We ran vdW-DF-C09 on the Mg-Pd-Ag compound MgPd5Ag4 in P4/mmm and found that its electronic density of states near the Fermi level (within about 0.2 eV) is 0.271 states/eV per atom.

We ran TASK on P on the Si site in a sheet of CSi (with 4.17% phosphorus) and found that its net spin magnetisation per cell is 1 μB and its maximum atom-resolved spin moment is 0.257 μB.

When a neutral Se self-interstitial in Sc6SeTe2 in C2/m (27-atom cell, chemical potentials of the pure elements) is calculated with r²SCAN-L (remark: doubtful: it includes the strain energy of another functional's geometry), the energy of formation is -1.22 eV.

When the (001) surface of Sr2AlO4 in I4/mmm (12.4 Å film) is calculated with MACE-MPA-0 (machine-learned potential), the surface energy σ is 0.63 J/m².

When a (100) slab of Zr-Ti-Sn compound ZrTiSn in I4/mmm (7.9 Å slab) is calculated with r2SCAN (remark: doubtful), the magnetic moment is 0.52 μ_B/atom.

When a (010) slab of cobalt platinum germanide (CoPt2Ge4) in C2/m (8.3 Å slab) is calculated with rev-vdW-DF2, the electronic density of states near the Fermi level (within about 0.2 eV) is 0.534 states/eV per atom.

When the Ag-In-Sn compound Ag2In3Sn3 in C222 is calculated with r²SCAN+SOC, the formation energy is 0.14 eV/atom.

We ran r2SCAN on the zircon-type O4TmV (110) surface (5.0 Å slab) and found that its surface energy σ is 0.92 J/m².

When Ir on the Ru site (next to 4 Co, 4 Nb and 4 Ru) in Ta-Nb-Ru-Co compound TaNbRu3Co3 in P-4m2 (with 16.7% iridium) is calculated with r2SCAN, the cell parameter a is 3.772 Å, the unit-cell edge length c is 7.445 Å, the avg. dopant–NN distance (12 neighbors) is 2.679 Å and the volume change per atom is 0.268 %.

We ran r2SCAN on calcium iron oxide (Ca3FeO) in Pm-3m and found that its magnetic moment is 0.40 μ_B/atom.

When Ir substituting for Ag in Ag2CO3 in P21/m (12.5% Ir) is calculated with HSE06 (remark: doubtful: the moment doesn't fit the electron count, so bands are partly filled on this k-mesh), the computed maximum gap around the Fermi energy is 0.833 eV, the computed gap between the highest occupied and lowest unoccupied levels is 0.000 eV, the net spin magnetisation per cell is 1 μB and the maximum atom-resolved spin moment is 0.906 μB. In experiments on Ag2CO3 (P21/m), the optical gap is 2.36 eV (from a Tauc plot for an indirect gap, at an unstated temperature, by diffuse reflectance, on a powder).

We ran r2SCAN on a neutral vacant Al site in gallium aluminum sulfide (GaAlS3) in R32 (70-atom simulation cell) and found that its maximum atom-resolved spin moment is 0.281 μB.

We ran r2SCAN on a neutral Pb antisite on the In site in a sheet of indium lead fluoride (In2PbF4) (28-atom simulation cell) (remark: doubtful) and found that its work function is 2.78 eV.

We ran EAM (force field) on a (100) slab of Fe-Co compound Fe4Co3 in I4/mmm (7.0 Å slab) and found that its surface energy σ is 1.94 J/m².

When FeSi-type AlPt is calculated with optB88-vdW, the electronic density of states near the Fermi level (within about 0.4 eV) is 0.235 states/eV per atom.

We ran r2SCAN on barium platinum silicide (BaPtSi3) in I4mm and found that its electronic density of states near the Fermi level (within about 0.2 eV) is 0.328 states/eV per atom.